Computed values

r²SCAN predicts that rhombohedral KClF6 (#148) has a volume of 14.1 Å³ per atom.
HISS gives monoclinic PbCdSn2Se4 (#10) (biaxially strained by +1.6% in the (001) plane) a volume of 26.9 Å³ per atom.
GGA-PBEsol predicts that hexagonal CsScS2 (#194) (at a pressure of 6 GPa) has a volume of 22.5 Å³ per atom.
r²SCAN gives monoclinic Lu2O3 (#12) a volume of 12.9 Å³ per atom. Measurements on Lu2O3 (I213) find a volume of 14.02 Å³/atom (diffraction).